Simulation summary

hybrid DFT (HSE06) gives YLuH2O2S2 in #6 (+1.2% biaxial strain in the (001) plane) a computed lowest direct bandgap of 4.268 eV, a m_h* (harmonic average over directions) of 0.988 m₀ and a median of the energy distribution of optical transitions of 8.100 eV. rSCAN predicts that Rb2TlAs in #38 has a computed lowest direct bandgap of 0.482 eV. r2SCAN+D3(BJ) gives Hf3PtS4Te4 in #10 an electronic DOS in a window of about ±0.4 eV centered on the Fermi energy of 0.259 states/eV per atom. hybrid DFT (HSE06) gives LaZr2Ge in #63 a ΔH_f of -0.55 eV per atom. r2SCAN+SOC predicts that ScAuAl in #189 has an electronic DOS in a window of about ±0.2 eV centered on the Fermi energy of 0.290 states/eV per atom. DFT (r2SCAN) gives CsSrBi in P4/nmm (at 3 GPa) a computed band-gap energy of 1.60 eV. DFT (PBEsol) gives ordered GaP0.5As0.5 in #166 a ΔH_f of -0.21 eV per atom. BEEF-vdW gives Mn2Ir in #227 a ΔH_f of -0.03 eV per atom. Measurements on FeWO4 (P2/c) find a = 4.742, b = 5.716, c = 4.971 Å (single crystal, 300 K, single-crystal XRD, on the paper's own axes). Measurements on unstrained FeWO4 (monoclinic, P2/c) find a density of 7.391 g/cm³. DFT (r2SCAN) predicts that ferberite (FeWO4) in #13 (+2.25% biaxial strain in the (001) plane) has a lattice constant a of 4.783 Å, a cell parameter along the b axis of 5.814 Å, a unit-cell edge length c of 4.877 Å, a mass density of 7.436 g cm⁻³, an avg. NN distance r_NN of 1.898 Å and a shortest O–neighbor distance in the first coordination shell of 1.818 Å. r2SCANh predicts that Li4OBr2 in #139 (+2% biaxial strain in the (110) plane, other dimensions held) has a computed lowest direct bandgap of 6.159 eV. RPA@r2SCAN predicts that NbCu2Al in #194 has a ΔH_f of -0.09 eV per atom. PET-MAD-S 1.6 (machine-learned potential) gives AgAuZnSiS4 in #82 a lowest zone-centre optic mode frequency (negative when imaginary) of -59.06 cm⁻¹. r2SCAN+SOC predicts that TaPt3 in #225 (on the lattice of TaCu3) has an electronic DOS in a window of about ±0.2 eV centered on the Fermi energy of 0.560 states/eV per atom and a Fermi-surface average of v_F of 4.956 10⁵ m/s. PET-OMAD-S (machine-learned potential) gives YAsTe in #62 (+4.5% shear strain between [001] and [100]) (remark: doubtful: the cells may differ in a second way, such as a distortion that only some of them made, so their differences needn't come from the stated change) a strain energy of 3.128 meV per atom and a shear stress σ_s of 1.440 GPa. mBEEF predicts that C8H12S4 in #2 (remark: doubtful) has an average electron effective mass of 2.68 m₀. vdW-DF2 predicts that Fe3CoPdMn in #156 (at 20 GPa) has a computed band-gap energy of 0.00 eV. PET-OMat-S (machine-learned potential) gives MoCoSi in #129 a ΔH_f of -0.43 eV per atom. DFT (PBEsol) gives AuNi2VS4 in P-42m a volume of 19.3 Å³ per atom. PET-MAD-S 1.6 (machine-learned potential) predicts that Lu3Sc3P2As3Sb in Cm has a ΔH_f of -1.58 eV per atom. DFT (r2SCAN) predicts that TiTaMo4 in #65 has a lattice constant a of 4.473 Å, a cell parameter along the b axis of 9.640 Å, a unit-cell edge length c of 4.469 Å, a mass density of 10.56 g cm⁻³ and an avg. NN distance r_NN of 2.717 Å. CHGNet 0.3.0+D3(BJ) (machine-learned potential) gives stibnite-type Bi2S3 (-3% uniaxial strain along [001]) a strain energy of 1.364 meV per atom and a uniaxial stress (+ tensile, − compressive) of -0.603 GPa. DFT (LDA) predicts that MgAg2F8 in #97 (on the lattice of MgCu2F8) has a computed band-gap energy of 0.70 eV. WC predicts that Zn2Hg3S2Te3 in #8 has a computed band-gap energy of 0.00 eV. DFT (r2SCAN) gives Zr4AlIn in Pm an electronic DOS in a window of about ±0.4 eV centered on the Fermi energy of 0.886 states/eV per atom.